C2H12N6O6S2Zn (Fdd2): calculated and measured properties

Volume. Calculations give 10.38 Å³/atom with r2SCAN+rVV10. In the lab it is 10.60 Å³/atom (293 K, diffraction).